Calculated properties

formula & space group & case & functional & remark & V/N [Å³/atom] & experiment \\
\hline
Ag & - & under 7.5 GPa & MACE-MPA-0 (machine-learned potential) & - & 17 & Ag (Fm-3m) at ambient pressure: volume = 17.05 Å³/atom (293 K, diffraction) \\
zinc-blende GaP & F-43m & -1% biaxial strain in the (110) plane & PET-OMAD-S (machine-learned potential) & - & 20 & unstrained GaP (F-43m): volume = 20.24 Å³/atom (diffraction) \\
β′-TaRu & - & -1% (001) biaxial strain & MACE-MPA-0 (machine-learned potential) & - & 16 & unstrained TaRu (P4/mmm): volume = 15.79 Å³/atom (diffraction) \\
Fe5Co2Pt2Ni & P4/mmm & - & SevenNet-l3i5 (machine-learned potential) & doubtful: it relaxed to a cell whose proportions differ from the given one's by over 8% & 12 & - \\
MgZn₂Se₃ & Imm2 & - & DFT-PBEsol & - & 24 & - \\
GeSi₂O₆ & C222 & under uniaxial strain of -1% in the [001] direction & DFT (LDA) & - & 14 & - \\
BiSbTe₃ & R3m & - & PBEsol+D3 & - & 32 & - \\
Ga3PAs2 & Cm & Cm order & MACE-MPA-0 (machine-learned potential) & - & 23 & - \\
CsCl-type RuSi & Pm3̄m & +1% (001) biaxial strain & DFT-PBEsol & - & 13 & - \\
zinc-blende AlP & F4̄3m & - & DFT-PBEsol & - & 21 & - \\
GaAlO₃ & R3̄c & - & DFT-PBE & - & 10 & - \\
Ge₂N₂O & Cmc2₁ & - & DFT-PBEsol & - & 14 & volume = 13.68 Å³/atom (diffraction) \\
Pd8PI & P-4 & +1% uniaxial strain along [110] & PET-MAD-S 1.6 (machine-learned potential) & - & 16 & - \\
CaO & - & - & PET-OMAD-S (machine-learned potential) & - & 14 & volume = 13.97 Å³/atom (293 K, diffraction) \\
InGaS2 & P-6m2 & - & PBE+D3(BJ) & - & 24 & - \\
TaFe₂ & Fd3̄m & - & MACE-MPA-0 (machine-learned potential) & - & 13 & - \\
AgCuGa & R3m & - & PET-OMAD-S (machine-learned potential) & - & 15 & - \\
monoclinic HfMo₂O₈ & C2/c & -1% (001) biaxial strain & SevenNet-0 (machine-learned potential) & - & 13 & - \\
PtPdSi & P4/nmm & - & PET-OMat-S (machine-learned potential) & - & 16 & - \\
MoNb₂CN₂ & P3m1 & - & PET-OMAD-S (machine-learned potential) & - & 11 & - \\
Mn₂Zn₂Nb₂O₉ & P3̄c1 & - & PBE+U & - & 12 & Mn2Zn2Nb2O9 (P3c1): volume = 11.46 Å³/atom (diffraction) \\
TiSi2O6 & C2 & - & DFT-PBE & - & 15 & - \\
Cu₂Ag₅In₃ & Pm & under 3 GPa & WC & - & 18 & - \\
CoNi3 & R-3m & +1.5% biaxial strain in the (0001) plane & PET-OMat-S (machine-learned potential) & - & 11 & - \\